Calculated properties

Compound & Symmetry & experiment & Theory & Volume [Å³ per atom] \\
\hline
thorium titanate & P3̄1m & ThTi2O6 (C2/m): volume 12.86 Å³/atom (diffraction) & HSE & 12.4 \\
AgGaOS & P21/c & - & r²SCAN & 18.3 \\